tetragonal TiAl in P4/nmm, tetragonal, ε_[110] = +3%, uniaxial by PBEsol => volume 16.2 Å³/atom
hexagonal WSiC2 in P6_3mc, hexagonal by PET-OMat-S (machine-learned potential) => volume 11.7 Å³/atom
zinc-blende GaAs in F-43m by r2SCAN => volume 22.7 Å³/atom [experimental value: volume 22.59 Å³/atom (diffraction)]
orthorhombic GaAlNAs in Pmm2, orthorhombic by PET-OMat-S (machine-learned potential) => volume 16.6 Å³/atom
rhombohedral Co5PdO8 in R-3m, rhombohedral by PBE+U => volume 10.7 Å³/atom
trigonal ordered Mg0.5Zn0.5O in P-3m1, trigonal, ε_[11-20] = -2.4%, uniaxial by r2SCAN+D3(BJ)-ATM => volume 9.3 Å³/atom
L12 NbRu3 by r2SCAN+rVV10 => volume 14.4 Å³/atom
trigonal Ga6N3P2As in P3m1, trigonal, (0001) plane strained biaxially by -1.2% by PBEsol => volume 15.6 Å³/atom
GaAl4As5 in R3m, +1% biaxial strain in the (11-20) plane by PET-OMat-S (machine-learned potential) => volume 23.9 Å³/atom
gray tin (Sn) by r2SCAN => volume 35.4 Å³/atom [experimental value: volume 34.19 Å³/atom (diffraction)]
rhombohedral ErTaO2S2 in R-3m, rhombohedral by SevenNet-0 (machine-learned potential) => volume 15.9 Å³/atom
cubic GeSnO3 in Pm-3m, cubic by PBE => volume 13.3 Å³/atom
rhombohedral Ba4HfO6 in R-3c, rhombohedral, ε_[0001] = +1%, uniaxial by PBEsol => volume 18.0 Å³/atom
tetragonal Mg3FeTe4 in P-4m2, tetragonal, (110) plane strained biaxially by +3.6% by MACE-MPA-0 (machine-learned potential) => volume 33.6 Å³/atom
monoclinic ordered Ge0.75Si0.25O2 in C2/m, monoclinic by PET-OMAD-S (machine-learned potential) => volume 9.0 Å³/atom
chalcopyrite AgGaSe2 in I-42d by MACE-MPA-0 (machine-learned potential) => volume 25.8 Å³/atom [experimental value: volume 24.42 Å³/atom (diffraction)]
HfTi2SiO8 in Pm by MACE-MPA-0 (machine-learned potential) => volume 10.5 Å³/atom
WCo7 in Pmm2, +1.5% biaxial strain in the (100) plane by PBE => volume 11.6 Å³/atom
monoclinic Fe4Co2PtNi in C2/m, monoclinic, (001) plane strained biaxially by +1% by PBE => volume 12.2 Å³/atom
monoclinic ordered MoSe1.25Te0.75 in Pm, monoclinic, (001) plane strained biaxially by -0.5% by r2SCAN+D3(BJ)-ATM => volume 22.6 Å³/atom
hcp Fe by BLYP (remark: doubtful) => volume 10.5 Å³/atom [experimental value: Fe (Im-3m): volume 11.77 Å³/atom (300 K, diffraction)]
ZrMo3N4 in P-3m1 by PET-OMat-S (machine-learned potential) => volume 10.6 Å³/atom
tetragonal SrSnO3 in I4/mcm, at 7.5 GPa by PBE => volume 13.1 Å³/atom [experimental value: SrSnO3 (Pnma) at ambient pressure: volume 13.07 Å³/atom (diffraction)]
rhombohedral Ga6AlP3As4 in R3m, rhombohedral, (0001) plane strained biaxially by +1% by PBEsol => volume 21.9 Å³/atom